Calculated properties

Formula; Space group; lab value; Method; B_0 [GPa]
Ge1 Hf1 O4; #65; Ge1 Hf1 O4 (I41/a): bulk modulus 242 GPa (high-pressure angle-dispersive powder X-ray diffraction); BLYP; 195
α-CsPbI3; Pm-3m; CsPbI3 (Pnma): bulk modulus 14 GPa (powder, synchrotron XRD in a diamond anvil cell); DFT (PBEsol); 17